Q: What does HSE06 give for tetragonal ordered Al0.2Sc0.8N (space group #87)?
A: The theoretical minimum direct band gap is 2.264 eV.

Q: What does PET-OMAD-S (machine-learned potential) give for Sc2Pd2Pb (space group P4/mbm) (-1.5% biaxial strain in the (110) plane)?
A: The ΔE vs. the undeformed cell is 3.706 meV atom⁻¹ and the mean biaxial stress (tension positive) is -2.114 GPa.

Q: What does HSE06 give for rhombohedral In (space group #166)?
A: The theoretical energy band gap is 0.00 eV.
Experiment gives In (I4/mmm) a band gap of 0 eV (a metal, no gap).

Task: estimate the evGW0@r2SCAN result for SiC (space group P3m1) (-1% biaxial strain in the (11-20) plane).
Answer: theoretical energy band gap 2.66 eV
When unstrained SiC (21R) is measured, the band gap is 2.85 eV (4 K, indirect, exciton energy gap (exciton binding energy not added)).

Task: estimate the GGA-PBEsol result for MnPtS2 (space group R-3m) (spins alternating (11-20) planes).
Answer: mass density 8.717 g/cm^3 and avg. NN distance r_NN 2.248 angstrom

Q: What does r2SCANh give for hexagonal NaCuSe (space group #194)?
A: The theoretical energy band gap is 1.20 eV.

Q: What does PBEsol+DMFT give for tetragonal GdNi2P2 (space group #139)?
A: The max. long-lived d moment (PM state) is 0.038 μ_B, the largest equal-time local magnetic moment of any d shell is 0.967 μ_B and the quasiparticle mass renormalisation is 1.145.

Task: estimate the MACE-MPA-0 (machine-learned potential) result for cubic Cs2RbIrO6 (space group #225).
Answer: frequency of the lowest Γ-point optical mode (negative values denote imaginary frequencies) -44.91 cm^-1